First-principles data

## Zr4InC3 [R-3m]
r²SCAN results
volume: 15.7 Å³ per atom

## In3SbTe3 [R3m], temperature: 300, bands: hse06, carriers: holes, doping: 19
perturbation theory (r2SCAN) results
electronic relative permittivity εel provided to AMSET: 10.8

## huntite-type HoAl3(BO3)4
HSE06 results
remark: 4f levels left out
theoretical smallest valence-to-conduction band separation at the same k-point: 7.59 eV

## Ta3SeI4Br3 [P3m1]
r2SCAN+rVV10 results
net magnetic moment μ: 0.00 μB per atom

## MgZnGeTe3 [P3m1]
HSE06 results
theoretical band-gap energy: 1.75 eV

## Li2CdSb [Fm-3m]
r2SCAN, for the best-conducting or the mean polarisation results
photon energy for an interband contribution of 1 to the imaginary permittivity (light polarized along the best-conducting direction or polarization-averaged): 1.24 eV
lowest plasmon energy for the most conductive or the average polarisation: 1.37 eV

## ordered Cd0.5Zn0.5Se [P-4m2]
r2SCAN+rVV10 results
theoretical smallest valence-to-conduction band separation at the same k-point: 1.30 eV
experimental value: Cd0.5Zn0.5Se (alloy, F-43m): band gap = 2.1 eV (experimental value quoted from Adachi's 2009 compilation)

## LiNi2CrO4 [Cmmm]
r2SCAN+U results
net magnetic moment μ: 0.00 μB per atom

## Ra2PbF6 [Immm]
r²SCAN results
formation energy from the elements: -3.55 eV per atom

## MgPdAs [I4/mmm]
r²SCAN results
width of the spectral range with hyperbolic behavior: 0.00 eV
C*: 10
L*: 69
CIELAB a*: 10
colour coordinate b*: -3
plasma energy (minimum over polarisation directions): 3.09 eV

## ScNiAsH [P4/nmm]
PBEsol results
resistivity ρ at 300 K: 21.9 μΩ cm

## MgAs2P2 [P21/c]
r²SCAN results
ion-clamped dielectric constant: 10.03
lowest optical phonon frequency at Γ: 97 cm-1
highest zone-centre vibrational frequency including the LO shift: 387 cm-1

## Tl3FeI2F4 [P4/mmm]
r²SCAN results
net magnetic moment μ: 0.00 μB per atom

## Nd3Gd(BO3)4 [Pm]
r²SCAN results
remark: 4f moments left out; the magnetic order is undecided
max. atomic moment: 6.88 Bohr magnetons
μ0M: 0.35 T
energy gain of the FM state over the most stable alternative spin configuration: 0.0 meV per magnetic atom

## La2GeI2 [R-3m]
r2SCAN+rVV10 results
volumetric mass density: 5.35 g/cm³
energy relative to competing phases: -16 meV/atom
atomization energy per atom: 4.58 eV per atom

## Cu2ZnSiSe4 [I-4]
HSE06 results
net magnetic moment μ: 0.00 μB per atom

## Ta2W5Ru [P4/mmm], wavelength: 633, thickness: 10
PBE results
spectrally averaged (700–1350 nm) volume-normalised absorption of a small nanosphere in water: 3.7 μm² per μm³
average interband ε2 from 800 to 2500 nm: 58.5

## MgPdSn [P63mc]
r²SCAN results
formation energy from the elements: -0.46 eV per atom

## ordered Mg0.5Hg0.5Pt [P4/mmm]
r²SCAN results
volumetric mass density: 15.53 g/cm³
energy relative to competing phases: 53 meV/atom
atomization energy per atom: 3.90 eV per atom
DOS at the Fermi level: 0.25 per eV per atom

## ScAlSe3 [C2/m]
rev-vdW-DF2 results
theoretical band-gap energy: 1.00 eV

## CaPtN [P4/mmm]
PBEsol results
theoretical band-gap energy: 0.00 eV

## YZnGa [P63mc]
r²SCAN results
minimum over directions of the r2SCAN phonon-limited resistivity ρ at room temperature: 14.68 μΩ cm
ρ_max/ρ_min over crystal directions in r2SCAN: 3.88
r2SCAN electron-phonon resistivity at 77 K in the Ziman approximation: 3.08 μΩ cm
phonon-limited temperature coefficient of resistivity α (300 K): 0.36 % per K
τ_Drude (300 K, r2SCAN): 41.2 fs
ħω_p (r²SCAN): 2.47 eV

## Pt3Tl4 [R-3m]
r²SCAN results
net magnetic moment μ: 0.00 μB per atom

## Ti3Rh5 [Pbam]
r²SCAN results
RMS Fermi velocity vF,rms: 3.19 10⁵ m/s

## Li2CaGeO4 [I-42m]
HSE06 results
theoretical band-gap energy: 6.17 eV

## NaSrSCl [P4/mmm]
the Bethe-Salpeter equation (on r2SCAN's bands) results
BSE binding energy of the lowest singlet exciton: 0.643 eV
singlet–triplet exchange splitting of the lowest exciton: 139.5 meV

## KNb4O6 [P4/mmm]
anisotropic Eliashberg theory in r2SCAN results
Tc (anisotropic Eliashberg, r2SCAN): 5.9 K

## ordered Hf0.5Zr0.5 [P-6m2]
PBEsol results
phonon-limited electrical resistivity at room temperature in the lowest-resistivity direction: 43.84 μΩ cm
ratio of the resistivity along the least conductive direction to that along the most conductive: 1.11
Ziman resistivity ρe-ph at T = 77 K: 8.70 μΩ cm
phonon-limited temperature coefficient of resistivity α (300 K): 0.35 % per K
Drude relaxation time at room temperature: 7.1 fs
plasma frequency (PBEsol): 3.89 eV

## YFe2SiC [Cmcm]
r²SCAN results
formation energy from the elements: -0.45 eV per atom

## PbI2 [Pmmn]
r2SCAN+rVV10 results
volumetric mass density: 5.92 g/cm³
energy relative to competing phases: 43 meV/atom
atomization energy per atom: 2.69 eV per atom
experimental value: PbI2 (2H, P-3m1): density = 6.16 g/cm³; PbI2 (P-3m1): cohesive energy = 2.02 eV per atom (heats of formation)

## Cs2CaSnS4 [I-42m]
r²SCAN results
formation energy from the elements: -1.38 eV per atom

## BaTeO3 [R3m]
G0W0 with spin-orbit coupling results
theoretical band-gap energy: 3.32 eV
experimental value: BaTeO3 (P21/m): band gap = 3.7 eV (powder, diffuse reflectance)